Simulation summary

At the PET-MAD-S 1.6 (machine-learned potential) level, Hf2Zr2S7Se (Cm) shows a lowest optical phonon at the zone centre (negative if imaginary) of 55.60 cm⁻¹. According to vdW-DF2, zirconium molybdenum sulfide (ZrMoS4) (P-6m2) (+3% biaxial strain in the (0001) plane, other dimensions held) (remark: doubtful) has a density of states within about 0.2 eV of the Fermi level of 0.157 states/eV per atom. According to SevenNet-l3i5 (machine-learned potential), Ga2AlBN4 (Pm) (remark: without LO-TO splitting) has a highest zone-center phonon frequency of 882 cm-1. At the r2SCAN level, scandium zinc indium oxide (ScZnInO4) (R3m) (+1.5% biaxial strain in the (11-20) plane) shows a hole mass (harmonic mean over directions) of 1.825 m_e, an energy relative to the unstrained cell of 3.568 meV/atom and a mean in-plane stress, positive in tension of 3.232 GPa. At the PBE level, HfN (P-6m2) shows a density of 13.22 g/cm³, a mean distance to the nearest neighbour of 2.305 Å, a lattice constant a of 3.098 Å, a lattice constant c of 2.908 Å and a shortest distance from Hf to another atom of 2.305 Å. Measurements on HfN (Fm-3m) find a density of 14 g/cm³. At the PBE level, LaMoGe3 (P63/mmc) shows a bulk modulus of 104 GPa. At the r2SCAN level, AlGaB4N6 (Pm) (-1% biaxial strain in the (001) plane) shows an energy relative to the unstrained cell of 3.351 meV/atom and a mean in-plane stress, positive in tension of -6.850 GPa. According to revPBE+SOC, hcp La (P6_3/mmc) (+1% biaxial strain in the (0001) plane) has a density of states within about 0.2 eV of the Fermi level of 1.723 states/eV per atom and a mean Fermi velocity of 3.700 10⁵ m/s. According to PBE, GeScSbSe2Te2 (I-4m2) (+2.4% uniaxial strain along [001]) has an energy relative to the unstrained cell of 5.155 meV/atom and a uniaxial stress, positive in tension of 2.304 GPa. According to LDA (VWN), HfZr4O10 (I4/m) has a calculated band gap of 3.25 eV. At the PBE+D3(BJ) level, InSbSe2Te (R3m) shows a lowest optical phonon at the zone centre (negative if imaginary) of 48.93 cm⁻¹. According to PET-MAD-S 1.6 (machine-learned potential), vanadium cobalt silicide (VCoSi) (Amm2) has a volume of 11.5 Å³/atom. In the lab, VCoSi (Pnma) shows a volume of 12.23 Å³/atom (293 K, diffraction). According to PBEsol, magnesium cadmium fluoride (MgCdF4) (Cmmm) has a volume of 13.1 Å³/atom. According to LDA (VWN), yttrium niobium selenide (YNbSe4) (P-6m2) (on the lattice of ScNbSe4) has a density of states within about 0.2 eV of the Fermi level of 1.004 states/eV per atom. According to PBEsol, SnGe2SiO8 (C2/m) has a lowest optical phonon at the zone centre (negative if imaginary) of 155.3 cm⁻¹. At the MACE-MPA-0 (machine-learned potential) level, Rh2Co4CuAl7 (Amm2) shows a bulk modulus of 183 GPa. At the optB88-vdW level, Hf2InC MAX phase shows a density of states within about 0.2 eV of the Fermi level of 0.248 states/eV per atom. According to LDA, gallium aluminum oxide (GaAlO3) (R32) (on the lattice of InAlO3) has a mean distance to the nearest neighbour of 1.988 Å and a mean distance from the Ga site to its 6 nearest neighbours of 2.081 Å. According to PET-OMat-S (machine-learned potential), InAl2P2As (I-4m2) has a lowest optical phonon at the zone centre (negative if imaginary) of 79.06 cm⁻¹. According to SevenNet-0 (machine-learned potential), iridium platinum nickel silicide (IrPt2NiSi4) (Pm) (+0.5% biaxial strain in the (010) plane) has a volume of 14.4 Å³/atom. At the PBEsol level, scandium aluminum gallium nitride (Sc4AlGaN6) (P4/nmm) (-1.5% biaxial strain in the (100) plane) shows a volume of 10.3 Å³/atom. According to PBE, a sheet of TiSeTe (remark: doubtful: differences from other cells or methods may come from unequal k-meshes, smearings or other settings) has a mean in-plane Young's modulus of the sheet of 49.51 N/m. According to PBEsol, Ga4PAsSb2 (P3m1) has an elastic constant C44 of 28.60 GPa, a Poisson's ratio (Hill average) of 0.261, a Vickers hardness (empirical estimate) of 5.172 GPa, a longitudinal speed of sound in a polycrystal of 4.500 km/s, a transverse speed of sound in a polycrystal of 2.557 km/s and an elastic Debye temperature of 289.9 K. According to PBE, HfSnS3O (Cm) has a calculated smallest direct gap of 0.411 eV. At the PBE+D3 level, MgZnAl4O8 (Cm) (+0.75% biaxial strain in the (001) plane) shows a calculated smallest direct gap of 3.409 eV. At the PBE level, Si3GeSn2 (F222) shows a formation energy of 0.32 eV/atom. At the LAK level, B2 BeNi (+1.6% biaxial strain in the (001) plane, other dimensions held) shows a density of states within about 0.2 eV of the Fermi level of 0.455 states/eV per atom, a mean Fermi velocity of 4.450 10⁵ m/s, an energy relative to the unstrained cell of 5.742 meV/atom and a mean in-plane stress, positive in tension of 5.763 GPa. At the PBE level, a two-dimensional (2D) nanosheet of MoReS3Se (+1% biaxial strain in its plane) shows a density of states within about 0.2 eV of the Fermi level of 0.598 states/eV per atom, an energy relative to the unstrained cell of 1.577 meV/atom and a mean in-plane stress, positive in tension of 0.783 N/m. At the PBE level, Tl6TeO6 (R-3) shows a volume of 23.5 Å³/atom. According to r2SCAN, intermetallic MnCoNi2 (Pmmm) (-1% uniaxial strain along [001]) has a density of states within about 0.4 eV of the Fermi level of 0.891 states/eV per atom and a largest spin moment on one atom of 3.344 μB. According to PBE, gold tin antimonide (Au4SnSb) (R3) (at 4 GPa) has a density of states within about 0.2 eV of the Fermi level of 0.366 states/eV per atom. At the SevenNet-0 (machine-learned potential) level, copper zinc tin sulfide (Cu2ZnSnS4) (I-4) (-1.5% uniaxial strain along [001]) shows an energy relative to the unstrained cell of 0.570 meV/atom and a uniaxial stress, positive in tension of -0.580 GPa.